Computed values

DFT (r2SCAN) gives PdAu (R-3m) an a-axis length of 2.853 angstrom and a c-axis length of 13.84 angstrom.
DFT (PBE) predicts that the (010) H-LaBO₃ surface (P2₁/m) (t_film = 10.3 Å) has a surface energy σ of 0.97 J m⁻².
PBE+D3(BJ) predicts that ZnSiO₃ (R32) has a theoretical widest band gap in the vicinity of the Fermi level of 3.276 eV and a theoretical HOMO-LUMO gap of 3.276 eV.
DFT (PBE) gives the (110) surface of rock-salt ZrN (Fm-3m) (6.5 Å film) a work function φ of 2.99 eV. As measured, ZrN (Fm-3m) has a work function of 3.9 eV.
DFT (PBEsol) gives the (11-20) GeMg₂Se₃ surface (P-3m1) (t_film = 3.9 Å) a surface energy σ of 0.42 J m⁻².
PET-OMAD-S (machine-learned potential) predicts that a Mo_Se[0] center in NbMoS₂Se₂ (P-6m2) (24-atom host supercell, chemical potentials taken from the elemental phases) (remark: doubtful: it includes the strain energy of another functional's geometry) has an E_form of 3.74 eV.
DFT (PBEsol) predicts that a V_O[0] center (6-fold site) in orthorhombic SrCuO₂ (32-atom host supercell) has a DOS within ~0.4 eV of EF of 0.220 states/eV per atom.
DFT (r2SCAN) predicts that the (001) surface of KSbS2 (C2/c) (11.9 Å film) has a theoretical lowest direct bandgap of 1.677 eV. Measurements on bulk KSbS2 (C2/c) find a band gap of 1.67 eV (polycrystal, 300 K, database entry flagged as not calculated).
DFT (PBE) gives a N_O center (3-fold site) in SnSiO₄ (Cmmm) (1 out of 16) a theoretical widest band gap in the vicinity of the Fermi level of 1.357 eV and a theoretical HOMO-LUMO gap of 0.552 eV.
DFT (PBE) gives the (001) MnS₂ surface (Pa-3) (t_film = 11.0 Å) a work function φ of 4.88 eV.
MACE-MPA-0 (machine-learned potential) gives the (010) Ni₂GeSi surface (Pmc2₁) (t_film = 16.8 Å) a surface energy σ of 1.86 J m⁻².
DFT (PBEsol) predicts that In₅GaAl₄P₁₀ (Pm) has an average distance d_avg from Ga to the 4 nearest atoms of 2.379 angstrom and an average distance d_avg from In to the 4 nearest atoms of 2.512 angstrom.
MS2 gives the (11-20) wurtzite AlSb surface (P6₃mc) (t_film = 10.9 Å) a valence band maximum below the vacuum level of 5.23 eV. Experimentally, AlSb (phase not stated) has an ionisation energy of 5.22 eV (photothreshold).
hybrid DFT (HSE06) gives a V_O[0] center in Rb₂Sn₂O₃ (R-3m) (28-atom host supercell) a theoretical widest band gap in the vicinity of the Fermi level of 1.330 eV and a theoretical HOMO-LUMO gap of 1.330 eV.
DFT (PBEsol) predicts that the (001) Hf₂TaC₃ surface (I4/mmm) (t_film = 20.6 Å) has a DOS within ~0.2 eV of EF of 0.208 states/eV per atom.
HSE06@PBE gives the (010) surface of wolframite InTaO4 (P2/c) (11.6 Å film) a conduction band minimum below the vacuum level of 3.46 eV.
rVV10 gives Rb₂Pd₃Te₄ (Fddd) (remark: doubtful: it includes the strain energy of another functional's geometry) a formation enthalpy of -0.54 eV atom⁻¹.
TPSS predicts that the (11-20) surface of Pb2SSe (P3m1) (4.2 Å film) has a conduction band minimum below the vacuum level of 3.30 eV.
DFT (PBEsol) gives β-Si₃N₄ an average volume per atom of 10.5 Å³ per atom. Experiment gives it a volume of 10.40 Å³/atom (295 K, diffraction).
DFT (PBE) gives the (001) scheelite-type BaWO₄ surface (I4₁/a) (t_film = 6.5 Å) a theoretical lowest direct bandgap of 4.573 eV.
AM05 predicts that the (110) CoGe surface (Pm-3m) (t_film = 6.1 Å) has a work function φ of 4.54 eV.
DFT (LDA) predicts that S substituting for N in Ga2NP (P-4m2) (1 in 8) has an a-axis length of 3.551 angstrom, a c-axis length of 4.935 angstrom, a doped-site bond distance d_avg, averaged over the 4 nearest neighbours of 2.421 angstrom and a per-atom volume change ΔV/V0 of 3.742 %.
DFT (PBE) predicts that Na₄MgTe₂BrCl (I4mm) (remark: doubtful: the cell and its end members may not have kept one structure) has a mixing energy relative to Na₄MgTe₂Cl₂ and Na₄MgTe₂Br₂ in the I4/mmm structure of -2.163 meV atom⁻¹.
DFT (PBEsol) predicts that the (110) MnFe₂Co surface (P4mm) (t_film = 5.9 Å) has a DOS within ~0.2 eV of EF of 1.334 states/eV per atom, a spin polarization near the Fermi level of 9.18 % and a highest spin magnetic moment among all atomic sites of 2.926 Bohr magnetons.
DFT (PBE) predicts that the (11-20) Pb₄GeSeTe₄ surface (R3m) (t_film = 8.8 Å) (remark: doubtful: it includes the strain energy of another functional's geometry) has a surface energy σ of 0.18 J m⁻².
DFT (r2SCAN) gives Al₂Cl₅F (I4/mmm) an average volume per atom of 22.3 Å³ per atom.
DFT (PBEsol) predicts that Li₁₆Nb₂P₈O (R-3) has a me* of 0.75 m₀.
PET-MAD-S 1.6 (machine-learned potential) gives a sheet of TaMoS2Se2 (Pm) (1 layer) (remark: doubtful: it includes the strain energy of another functional's geometry) a formation enthalpy of -0.95 eV atom⁻¹.
DFT (LDA) gives the (11-20) MgZnSe₂ surface (R3m) (t_film = 12.2 Å) a valence band maximum below the vacuum level of 5.99 eV.
MACE-MPA-0 (machine-learned potential) gives the (11-20) ScTaPd₂Sn₂ surface (R3m) (t_film = 8.9 Å) a surface energy σ of 1.22 J m⁻².
DFT (r2SCAN) gives alpha-TiCl₃ (R-3) a net magnetic moment μ of 0.25 Bohr magnetons per atom.
rVV10 gives a V_Mo[0] center in MoO₃-II (O-rich limit, 32-atom supercell) an E_form of 2.43 eV.